Crystal & Symmetry & System & Functional & Remark & Result & experiment \\
\hline
Ba3Ta2Se9 & P21/c & - & r²SCAN0 & - & theoretical Eg (direct) 2.80 eV & band gap = 1.6 eV (monoclinic Ba3TM2Se9 type, powder, 298 K, UV-vis diffuse reflectance) \\
L10 TiAl & - & - & RPBE & - & spin moment per Ti atom 0.00 μ_B & - \\
Cr2SiO4 & Fddd & - & vdW-DF3-opt2 & - & cell volume per atom 10.8 Å^3/atom & volume = 10.89 Å³/atom (diffraction) \\
Y-124 (Ba2YCu4O8) & - & - & rVV10 & - & lattice parameter a 3.929 Å; b 27.439 Å; c lattice constant 3.879 Å & a = 3.842, c = 27.235 Å (orthorhombic Y124, Ammm, ceramic, Ammm setting, X-ray diffraction, on the paper's own axes) \\
ThSi & Pnma & - & MACE-MPA-0 (a learned potential that was trained on PBE), at its own relaxed structure and not DFT's & - & cell volume per atom 23.9 Å^3/atom & volume = 24.08 Å³/atom (diffraction) \\
Na2ZnSn2S6 & Fdd2 & - & r²SCAN+D3 & - & cell volume per atom 25.0 Å^3/atom & volume = 25.28 Å³/atom (293 K, diffraction) \\
HoN & Fm-3m & - & HSEsol & 4f levels left out & theoretical VBM–CBM gap 0.75 eV & HoN (Fm-3m): smallest direct gap = 1.48 eV (film, optical spectroscopy) \\
NaB15 & Imma & - & HSE06+D3 & - & cell volume per atom 7.6 Å^3/atom & volume = 7.92 Å³/atom (diffraction) \\
CeMoO4Cl & Pc & - & vdW-DF-cx & - & spin moment per Ce atom 0.62 μ_B; spin moment per Mo atom 0.05 μ_B & - \\
EuCdGeS4 & Ama2 & - & HSE06 & - & theoretical VBM–CBM gap 2.28 eV & band gap = 2.5 eV \\
γ'-MoC & P63/mmc & - & revTPSS & - & bulk modulus B0 348 GPa & - \\
chalcopyrite MnGeAs2 & - & - & PBEsol & - & lattice parameter a 5.734 Å & - \\
alpha-MnS & - & - & r²SCANh & in its own antiferromagnetic order & total magnetic moment per atom 0.00 μB/atom & - \\
Cu2CoSnS4 & I-42m & - & r²SCANh & - & theoretical Eg (direct) 1.56 eV & - \\
NaSi3BO8 & P-1 & - & revPBE & - & G (polycrystalline average) 44.5 GPa; E_iso 108 GPa; ν_iso 0.213; stiffness matrix element C11 204 GPa; stiffness matrix element C12 10.5 GPa; stiffness matrix element C13 41.2 GPa & - \\
orthorhombic As2O5 & - & - & vdW-DF-cx & - & lattice parameter a 4.665 Å; b 8.463 Å; c lattice constant 8.731 Å & a = 4.626, b = 8.45, c = 8.646 Å (diffraction, on the paper's own axes) \\
In4Te3 & Pnnm & - & BLYP & it relaxed far from the starting structure & formation energy from the elements -0.37 eV atom⁻¹ & formation enthalpy = -235.5 kJ/mol (powder, 298.15 K, bomb calorimetry of the reaction with Te to InTe) \\
Ag5SbS4 & Cmc21 & on the r2SCAN structure & HISS & - & theoretical Eg (direct) 2.03 eV & band gap = 1.62 eV (stephanite, powder, diffuse reflectance spectroscopy) \\
Mg2Cu & Fddd & - & PBEsol & - & formation energy from the elements -0.10 eV atom⁻¹ & formation enthalpy = -28.8 kJ/mol (298 K) \\
c-Zr3N4 & I-43d & - & r²SCAN0 & - & theoretical Eg (direct) 2.51 eV & band gap = 1.6 eV (cubic (c-Zr3N4)) \\
rock-salt SrTe & Fm-3m & - & LAK & - & formation energy from the elements -1.90 eV atom⁻¹ & - \\
Sm-211 (BaSm2CuO5) & - & - & HSE06 & 4f moments left out & spin moment per Cu atom 0.71 μ_B & - \\
TiB & Pnma & - & PBE & - & formation energy from the elements -0.84 eV atom⁻¹ & formation enthalpy = -160 kJ/mol (298 K) \\
MgCr2O4 & Fd-3m & - & r²SCAN+D3 & - & cell volume per atom 10.2 Å^3/atom & volume = 10.33 Å³/atom (diffraction) \\
Tl3TaS4 & I-43m & structure relaxed with r2SCAN+rVV10 & r²SCAN0 & - & theoretical Eg (direct) 4.14 eV & band gap = 2.7 eV (optical absorption edge) \\
MgAl2O4 spinel & - & - & BLYP & - & longitudinal sound velocity 9.50 km s⁻¹; transverse sound velocity vt 5.40 km s⁻¹; Debye characteristic temperature 820 K & longitudinal speed of sound = 9.93 km/s (spinel), transverse speed of sound = 5.494 km/s (spinel, single crystal, 298 K, Hill average from single-crystal elastic constants), Debye temperature = 879 K (spinel, 298 K, from elastic constants, from room-temperature elastic data) \\
A15 Nb3Sn & - & - & revPBE+D3 & - & cell volume per atom 17.8 Å^3/atom & volume = 18.42 Å³/atom (diffraction) \\
Ba3Er2P4S16 & Pbcn & - & vdW-DF2 & - & formation energy from the elements -1.26 eV atom⁻¹ & - \\
ZnCr2Se4 & Fd-3m & - & rev-vdW-DF2 & - & spin moment per Cr atom 2.81 μ_B & ordered moment = 3 μB (for Cr, 4.2 K) \\
RbFeMo2O8 & P-3m1 & - & PBE+U & - & lattice parameter a 5.765 Å; c lattice constant 7.800 Å & a = 5.69, c = 7.48 Å \\
NaInSe2 & R-3m & - & LDA & - & formation energy from the elements -0.81 eV atom⁻¹ & - \\
A15 V3Ge & Pm-3n & - & AM05 & - & lattice parameter a 4.699 Å & a = 4.763 Å (A15) \\